Task: estimate the PBEsol result for LaB2O4Cl in P-1.
Answer: atomic volume 13.3 Å³/atom
Experiment gives LaB2O4Cl (P-1) a volume of 13.53 Å³/atom (diffraction).

Task: estimate the SevenNet-0 (machine-learned potential) result for Rb2ScInF6 in Fm-3m.
Answer: atomic volume 20.3 Å³/atom

Q: What does PBE give for ordered Ta0.5Nb0.5C in P-6m2?
A: The atomic volume is 13.2 Å³/atom.

Q: What does MACE-MPA-0 (machine-learned potential) give for CsRbSe3 in Cmc21?
A: The atomic volume is 39.0 Å³/atom.

Q: What does MACE-MPA-0 (machine-learned potential) give for gallium monoarsenide?
A: The atomic volume is 23.6 Å³/atom.
In the lab, it shows a volume of 22.59 Å³/atom (diffraction).

Q: What does PBEsol give for K2Be2AsP in P-6m2?
A: The atomic volume is 21.3 Å³/atom.

Q: What does PET-MAD-S 1.6 (machine-learned potential) give for Hf2ZrSnSe8 in P1?
A: The atomic volume is 23.4 Å³/atom.

Task: estimate the LDA result for Na3Pb2 in Cmmm.
Answer: atomic volume 28.6 Å³/atom

Q: What does PBEsol give for InAl2SbAs2 in Imm2?
A: The atomic volume is 26.4 Å³/atom.

Q: What does PBE give for PtPdSi2 in Pmc21?
A: The atomic volume is 15.2 Å³/atom.

Q: What does PBEsol give for aluminium diboride in P6/mmm?
A: The atomic volume is 8.5 Å³/atom.

Q: What does LDA give for MgZn2O3 in Cm?
A: The atomic volume is 11.5 Å³/atom.